Computed values

Formula & Symmetry & System & observed & Theory & Atomic volume [A^3/atom] \\
\hline
L21 Fe2MnSi & - & - & volume = 10.92 Å³/atom (diffraction) & MACE-MPA-0 (machine-learned potential) & 10.9 \\
rutile SnO2 & - & external pressure of 4 GPa & SnO2 (P42/mnm) at ambient pressure: volume = 11.91 Å³/atom (diffraction) & LDA & 11.7 \\
Ni3Cu3Sn2 & Pmm2 & +1.2% biaxial strain in the (001) plane & - & PET-OMat-S (machine-learned potential) & 13.7 \\
hcp Tc & P6_3/mmc & uniaxial [1-100] strain of +1.2% & unstrained Tc (P63/mmc): volume = 14.30 Å³/atom (diffraction) & PET-OMAD-S (machine-learned potential) & 14.0 \\